First-principles data

compound & symmetry & system & experiment & method & remark & result \\
\hline
GeSSe & P3m1, #156 & - & - & PBE+D3(BJ) & - & shear modulus (Hill average) 22.39 GPa; Young's modulus (Hill average) 56.49 GPa; elastic constant C11 127.7 GPa; elastic constant C12 42.59 GPa; elastic constant C13 16.06 GPa; elastic constant C33 33.93 GPa \\
MoO9Te2 & P-3m1, #164 & - & - & HSE06@PBE & - & computed smallest direct gap 2.343 eV \\
NaCuSn & P63/mmc & - & - & SevenNet-0 (machine-learned potential) & doubtful: it relaxed to a cell whose proportions differ from the given one's by over 8% & lowest optical phonon at the zone centre (negative if imaginary) 58.49 cm⁻¹ \\
hcp Li & - & - & volume = 21.34 Å³/atom (78 K, diffraction) & LDA & - & volume 18.6 Å³/atom \\
Al2PCl2Br & P2/m & +1.5% shear strain between [001] and [010] & - & PBE+D3(BJ) & - & energy relative to the unstrained cell 0.158 meV/atom \\
AsGaPSb & R3m, #160 & - & - & PBE & - & lowest optical phonon at the zone centre (negative if imaginary) -53.74 cm⁻¹ \\
LuO6Sc2Y & R32, #155 & on the lattice of LaYSc2O6 & - & SCAN & - & computed band gap 3.94 eV \\
YTaO4 & P-4m2 & - & - & r2SCAN & - & hole mass (harmonic mean over directions) 1.415 m_e \\
NiPdSi2 & P21/m, #11 & +1.5% biaxial strain in the (001) plane, other dimensions held & - & PBEsol & - & density of states within about 0.2 eV of the Fermi level 0.310 states/eV per atom; energy relative to the unstrained cell 6.978 meV/atom; mean in-plane stress, positive in tension 5.599 GPa \\
β-NNb2 & P-31m, #162 & -2.4% biaxial strain in the (0001) plane & - & LDA & - & density of states within about 0.2 eV of the Fermi level 0.369 states/eV per atom \\
zircon-type O4PSc & - & +1.5% uniaxial strain along [110], other dimensions held & - & PBE & doubtful & mean electron effective mass 2.65 m_e \\
PtPdSi2 & Pmn21 & -3% biaxial strain in the (001) plane & - & SevenNet-0 (machine-learned potential) & - & energy relative to the unstrained cell 10.77 meV/atom; mean in-plane stress, positive in tension -3.795 GPa \\
Bi2CaMg2 & P-3m1, #164 & - & - & r2SCAN & - & formation energy -0.70 eV/atom \\
CaBe2Ge2 & P4/nmm & - & - & r2SCAN & - & formation energy -0.31 eV/atom \\
InO3Sc & R3c, #161 & - & - & GW (G₀W₀@PBE) & - & computed band gap 4.00 eV \\
scheelite-type GeHfO4 & - & - & - & PBE & - & computed smallest direct gap 4.404 eV \\
CsNaF2 & R-3m & - & - & GLLB-SC & - & computed band gap 10.87 eV \\
Al2N4SiZn & Pm, #6 & - & - & PBEsol & - & formation energy -1.14 eV/atom \\
AlGa2LuO6 & Cm, #8 & - & - & PBE & - & mean electron effective mass 0.35 m_e \\
HgS & P63mc & - & HgS (F-43m): volume = 25.05 Å³/atom (diffraction) & r2SCAN & - & volume 26.2 Å³/atom \\
Ba2O3Pd & Immm, #71 & - & volume = 17.39 Å³/atom (diffraction) & MACE-MPA-0 (machine-learned potential) & - & volume 18.2 Å³/atom \\
HfO4Sn & P-4m2, #115 & - & - & GW (G₀W₀@PBE) & - & computed smallest direct gap 3.042 eV \\
MoNNb & P3m1, #156 & on the lattice of TaNbN & - & PBE & - & density of states within about 0.2 eV of the Fermi level 0.705 states/eV per atom; mean Fermi velocity 5.081 10⁵ m/s \\
Cd5S2SeTe2 & I-4m2 & - & - & PBE & - & volume 30.7 Å³/atom \\
O2PbSeTi & P4/mmm, #123 & - & - & MACE-MPA-0+D3(BJ) (machine-learned potential) & - & bulk modulus 108 GPa \\
ReSTe3W & - & ultrathin sheet & - & PBEsol & - & density of states within about 0.2 eV of the Fermi level 0.317 states/eV per atom \\
Al3InN6Sc2 & Cm, #8 & -3% biaxial strain in the (001) plane & - & PBEsol & - & mean electron effective mass 0.54 m_e \\
AsLiMn & P4/nmm, #129 & +2% uniaxial strain along [110], other dimensions held & - & PET-OMat-S (machine-learned potential) & - & energy relative to the unstrained cell 2.790 meV/atom; uniaxial stress, positive in tension 2.878 GPa \\
ordered MgS0.5Se0.5 & R3m, #160 & - & - & PBE & doubtful & lowest optical phonon at the zone centre (negative if imaginary) 70.01 cm⁻¹ \\
TiW & Cmmm, #65 & +2% biaxial strain in the (001) plane, other dimensions held & - & revPBE & - & lowest optical phonon at the zone centre (negative if imaginary) 134.1 cm⁻¹ \\
W3Ag & P2/m & +1% biaxial strain in the (010) plane & - & PBE & - & longest distance from W to its first shell of neighbours 3.413 Å; strain normal to the (010) plane -0.929 % \\
S2Ti & P-3m1, #164 & -1.5% biaxial strain in the (0001) plane & - & PBE+D3(BJ) & - & density of states within about 0.2 eV of the Fermi level 0.205 states/eV per atom; mean Fermi velocity 3.735 10⁵ m/s; energy relative to the unstrained cell 4.951 meV/atom; mean in-plane stress, positive in tension -2.704 GPa \\